Simulation summary

[PBEsol] rhombohedral ordered In₀.₂Ga₀.₈P₀.₆Sb₀.₄ (space group R3m): mean atomic volume = 24.4 Å^3/atom
[PBEsol] tetragonal BeCdPb₂Bi₄ (space group I-4): mean atomic volume = 35.0 Å^3/atom
[PET-OMAD-S (machine-learned potential)] monoclinic YNbO₄ (space group P2/c), at 5 GPa: mean atomic volume = 11.7 Å^3/atom; vs experiment: YNbO4 (C2/c) at ambient pressure: volume 12.22 Å³/atom (diffraction)
[r2SCAN] tetragonal MnCo₂Ga₃ (space group P4/mmm), (110) biaxial strain, ε = -3.6%: mean atomic volume = 11.8 Å^3/atom